First-principles data

A (010) film of SrNiF4 (about 7 Å thick (on the ordered crystal's own axes)) was studied in GGA-PBEsol (remark: not the ground state), where its maximum local spin moment equals 1.666 μ_B. Within r²SCAN, hexagonal HCoOCl(11-20) surface (#186) (slab thickness = 8.2 Å) is found to have a maximum local spin moment of 2.624 μ_B. Within r2SCAN+rVV10, triclinic Cu3Mo2O9 (#2) is found to have a maximum local spin moment of 0.686 μ_B. When Cu3Mo2O9 (monoclinic P2_1/m, P21/m) is measured, the ordered moment is 0.74 μB (for Cu, 1.6 K, neutron powder diffraction). rhombohedral Ca2LaFeO6 (#148) was studied in LDA (remark: not the ground state), where its maximum local spin moment equals 2.232 μ_B. Within GGA-PBEsol, orthorhombic K2CuVS4(1 0 0) surface (#70) (slab thickness = 6.7 Å) is found to have a maximum local spin moment of 1.775 μ_B. Re_Tc in rhombohedral Ag2TcI6 (#148) (sublattice concentration 1/4) was studied in HSE, where its maximum local spin moment equals 2.592 μ_B. Ba3NiSb2O9 (P-3m1) was studied in SOGGA11, where its maximum local spin moment equals 1.602 μ_B. Y substituting for Ba in BaHOI (Pnma) (1 in 8) was studied in vdW-DF-C09 (remark: doubtful: differences from other cells or methods may come from unequal k-meshes, smearings or other settings), where its maximum local spin moment equals 0.610 μ_B. fergusonite-type europium orthotantalate was studied in HISS, where its maximum local spin moment equals 5.950 μ_B. Within TASK, rhombohedral bismuth ferrite (#161) is found to have a maximum local spin moment of 4.127 μ_B. Experimentally, it has an ordered moment of 3.8 μB (for Fe, approximate). Within r²SCAN, monoclinic Sr3Cr2O8(1 0 0) surface (#5) (slab thickness = 4.3 Å) is found to have a maximum local spin moment of 0.795 μ_B. Within r²SCAN, Ta_Sc in thortveitite (scandium disilicate) (sublattice concentration 1/6) (remark: doubtful) is found to have a maximum local spin moment of 0.979 μ_B. Within HISS, a (0 1 0)-oriented surface of monoclinic strontium iron niobate (Sr2FeNbO6) (#14) (slab thickness = 8.3 Å) (remark: not the ground state) is found to have a maximum local spin moment of 4.250 μ_B. Within vdW-DF2, Br_O (next to 2 Sc and 1 Ta) in wolframite-type scandium tantalate (sublattice concentration 1/16) (remark: doubtful: differences from other cells or methods may come from unequal k-meshes, smearings or other settings) is found to have a maximum local spin moment of 0.434 μ_B. Within GGA-PBEsol, a thin (110)-oriented layer of Cs2CrF6 (thickness ≈ 13 Å, H substituted for the outermost F) is found to have a maximum local spin moment of 1.875 μ_B. trigonal RbCrS2O8 (#147) was studied in EV93, where its maximum local spin moment equals 2.827 μ_B. Within TM, hexagonal MnFe3(0001) surface (#194) (slab thickness = 9.7 Å) is found to have a maximum local spin moment of 3.895 μ_B. cubic Cs2InCrI6 (#225) was studied in LDA (remark: not the ground state), where its maximum local spin moment equals 3.364 μ_B. Within LDA, V_N^0 in tetragonal Al3BN2P2 (#115) (64-atom host supercell) (remark: doubtful: the result may have an error that comes from the set-up or the analysis) is found to have a maximum local spin moment of 0.062 μ_B. monoclinic BaV3O8 (#11) was studied in SOGGA11, where its maximum local spin moment equals 0.769 μ_B. A (100) film of KMnF3 (about 9 Å thick, with Cl for the outermost F) was studied in LDA, where its maximum local spin moment equals 4.578 μ_B. perovskite InCrO3(0 0 1) surface (slab thickness = 10.3 Å) was studied in r²SCAN (remark: not the ground state), where its maximum local spin moment equals 2.552 μ_B. Within GAM, hexagonal gadolinium oxide is found to have a maximum local spin moment of 6.749 μ_B. tetragonal U4N4I3Cl (#107) was studied in GGA-PBEsol, where its maximum local spin moment equals 1.948 μ_B. Within rev-vdW-DF2, an atomically thin sheet of monoclinic MnRhCl6 (#5) (2-layer) is found to have a maximum local spin moment of 3.650 μ_B. Cr_Al in tetragonal nickel aluminate (NiAl2O4) (#141) (sublattice concentration 1/8) was studied in GGA-PBEsol (remark: doubtful), where its maximum local spin moment equals 2.485 μ_B. Within GGA-PBEsol, rhombohedral Fe4PtNi3(11-20) surface (#160) (slab thickness = 3.8 Å) (remark: doubtful: the cells may differ in a second way, such as a distortion that only some of them made, so their differences needn't come from the stated change) is found to have a maximum local spin moment of 3.023 μ_B. monoclinic MnZrS3 (#11) was studied in r²SCAN, where its maximum local spin moment equals 4.367 μ_B. Within r²SCAN, Al_i^0 in orthorhombic Sr4MoAlO8 (#65) (28-atom host supercell) (remark: doubtful: differences from other cells or methods may come from unequal k-meshes, smearings or other settings) is found to have a maximum local spin moment of 1.438 μ_B. monoclinic iron oxybromide (FeOBr) (#13) was studied in vdW-DF-cx, where its maximum local spin moment equals 3.672 μ_B. monoclinic HfCrS2Te2 (#10) was studied in rev-vdW-DF2, where its maximum local spin moment equals 2.602 μ_B. triclinic Gd3CuO6(1 1 0) surface (#2) (slab thickness = 5.9 Å) was studied in r²SCAN, where its maximum local spin moment equals 6.903 μ_B.